Simulation summary

ordered Rb<sub>0.5</sub>Na<sub>0.5</sub>HO (#6), +1% biaxial strain in the (001) plane, indexed on the ordered cell | PBE+D3(BJ) | calculated widest band gap in the vicinity of the Fermi level: 2.462 eV | calculated E<sub>gap</sub> (HOMO-LUMO): 2.462 eV
MnGaGe (#129), (100) surface plane, film 5.9 angstroms in thickness | r²SCAN | average DOS within approximately ±0.2 eV of the Fermi level: 0.421 states/eV per atom | spin polarization ratio near the Fermi energy: -8.86 % | highest spin moment of any atom: 3.499 μB
CuNi<sub>3</sub>Sn<sub>2</sub>, (001)-oriented film, ~13 Å slab cut parallel to {001} of the tetragonal parent structure, with In occupying the outermost Sn sites | PBE | average nearest-neighbor distance ⟨d<sub>NN</sub>⟩: 2.537 angstrom | z<sub>max</sub> − z<sub>min</sub> of the atomic positions: 10.52 angstrom | nearest-neighbour distance from a substitution site to the rest of the slab: 2.677 angstrom
Ag<sub>2</sub>InSn, (010)-oriented film, thickness ≈ 10 Å, indices referred to the ordered cell, Al substituted for the outermost In | r²SCAN (remark: doubtful) | average DOS within approximately ±0.2 eV of the Fermi level: 0.382 states/eV per atom
TiWO<sub>5</sub> (#31), (100) surface plane, film 5.7 angstroms in thickness | revPBE (remark: doubtful: it includes the strain energy of another functional's geometry) | surface formation energy: 0.47 J m-2
3R-LaCuO<sub>2</sub>, (11-20) surface plane, film 9.6 angstroms in thickness | r²SCAN | surface formation energy: 0.84 J m-2
SiO<sub>2</sub> (#82), (110) surface plane, film 6.3 angstroms in thickness | PBE | conduction band minimum below the vacuum level: 4.71 eV; vs measured: SiO2 (amorphous): electron affinity = 0.9 eV (300 K, approximate)
ordered ZnS<sub>0.8</sub>Se<sub>0.2</sub> (#160) | PET-MAD-S 1.6 (machine-learned potential) | ΔE<sub>f</sub>: -0.99 eV atom⁻¹
ilmenite-type LiNbO<sub>3</sub> (#148), (11-20) surface plane, film 10.4 angstroms in thickness | PBEsol | calculated band gap: 3.71 eV; vs measured: bulk LiNbO3 (R3c): band gap = 4.0 eV (approximate value)
wurtzite AlN (P63mc) | PET-OMAD-S (machine-learned potential) | V/N: 10.5 Å3/atom; vs measured: volume = 10.43 Å³/atom (diffraction)
ordered InSe<sub>0.5</sub>S<sub>0.5</sub> (#186), nanosheet, 1 ML | SevenNet-l3i5 (machine-learned potential) (remark: doubtful: it includes the strain energy of another functional's geometry) | ΔE<sub>f</sub>: -0.53 eV atom⁻¹
NbWSe<sub>4</sub> (#187), neutral vacant Se site (next to 3 Nb), 24-atom cell, chemical potentials of the pure elements | rev-vdW-DF2 | E<sub>form</sub>: 2.42 eV
CdCoF<sub>4</sub> (#65), (010) surface plane, film 6.9 angstroms in thickness | RPBE | highest spin moment of any atom: 2.722 μB
BiSb<sub>3</sub>Se<sub>3</sub>Te<sub>3</sub> (#8), neutral Bi antisite on the Se site (next to 3 Bi and 3 Sb), 30-atom host supercell | r2SCAN+D3(BJ) (remark: doubtful: the moment doesn't fit the electron count, so bands are partly filled on this k-mesh) | M<sub>tot</sub> per cell: 0.556 μB | highest spin moment of any atom: 0.071 μB
ordered Sn<sub>0.25</sub>Ge<sub>0.75</sub> (#160), (11-20) surface plane, 4.2-Å-thick slab passivated with hydrogen | PBEsol | nucleus-to-nucleus film thickness excluding hydrogen atoms: 2.150 angstrom | shortest distance between non-H atoms: 2.434 angstrom
InScAl<sub>2</sub>O<sub>6</sub> (#146) | PBEsol | mixing energy relative to InSc<sub>3</sub>O<sub>6</sub> and InAl<sub>3</sub>O<sub>6</sub> in the R3 structure: 3.047 meV atom⁻¹
BiGaO3 (R3c), (11-20) surface, 5.5 Å film | r2SCAN+rVV10 | conduction band minimum below the vacuum level: 2.58 eV
BiScSTe2 (R3m), neutral Te-on-Bi antisite (site 2 of 2), 30-atom cell, from the pure elements | LDA (remark: doubtful: it includes the strain energy of another functional's geometry) | E<sub>form</sub>: 0.93 eV
CoNiPtSi6 (Imm2) | SevenNet-l3i5 (machine-learned potential) | isotropic shear modulus μ (Hill approximation): 24.63 GPa | Young's modulus (Voigt–Reuss–Hill average): 70.06 GPa | highest phonon frequency at q = 0 for the cell used in the calculation: 360.8 cm^-1 | mixing energy relative to CoNi<sub>2</sub>Si<sub>6</sub> and CoPt<sub>2</sub>Si<sub>6</sub> in the Immm structure: 11.20 meV atom⁻¹
L12 AuAg<sub>3</sub> (#221), (111) surface plane, film 9.4 angstroms in thickness | PBEsol+D3(BJ) | work function Φ: 4.71 eV
CaAl<sub>2</sub>Ga<sub>2</sub>O<sub>7</sub> (#2) | SCAN (remark: doubtful: it includes the strain energy of another functional's geometry) | mixing energy relative to CaGa<sub>4</sub>O<sub>7</sub> and CaAl<sub>4</sub>O<sub>7</sub> in the C2/c structure: 3.534 meV atom⁻¹
WMoSe2Te2 (P-6m2), Ta substituting for Mo, 1 in 4 | rev-vdW-DF2 | substitutional energy: 0.12 eV
NbWAlC (#187), neutral vacant Al site (next to 6 Al and 6 Nb), 32-atom cell, chemical potentials of the pure elements | PBE (remark: doubtful) | E<sub>form</sub>: 2.87 eV
ordered Cd<sub>0.25</sub>Zn<sub>0.75</sub>Te (#6) | PBEsol (remark: doubtful) | average ε<sub>∞</sub>: 8.788 | directionally averaged long-wavelength refractive index: 2.965
AgCuNiSn (F-43m) | PBEsol | average DOS within approximately ±0.2 eV of the Fermi level: 0.417 states/eV per atom | average v<sub>F</sub>: 7.992 10⁵ m/s
Ba<sub>3</sub>N (#162), neutral vacant N site, 24-atom host supercell | r²SCAN | average DOS within approximately ±0.4 eV of the Fermi level: 0.964 states/eV per atom
TiVO<sub>4</sub> (#113) | PBEsol | average DOS within approximately ±0.4 eV of the Fermi level: 0.395 states/eV per atom | spin polarization ratio near the Fermi energy: 81.12 % | highest spin moment of any atom: 0.925 μB
GdY<sub>5</sub> (#38), (010) surface plane, film 3.6 angstroms in thickness | r²SCAN | average DOS within approximately ±0.2 eV of the Fermi level: 1.177 states/eV per atom | spin polarization ratio near the Fermi energy: -8.68 % | highest spin moment of any atom: 7.688 μB
LaYTa<sub>2</sub>O<sub>8</sub> (#5), neutral vacant Ta site (site 2 of 2), 24-atom host supercell | PBEsol | average outward displacement of the defect's nearest neighbors: -0.506 angstrom | greatest distance moved by any host atom: 1.840 angstrom
BN (#187), nanosheet, 2-layer | PW91 (remark: doubtful) | VBM depth below vacuum: 5.91 eV
CoAl<sub>6</sub> (#166), Sn atom occupying an Al lattice site (site 1 of 3), 1-in-24 replacement | LDA | substitutional energy: 0.94 eV
TiMoSe4 (P-6m2) | r2SCAN+rVV10 | average DOS within approximately ±0.4 eV of the Fermi level: 0.230 states/eV per atom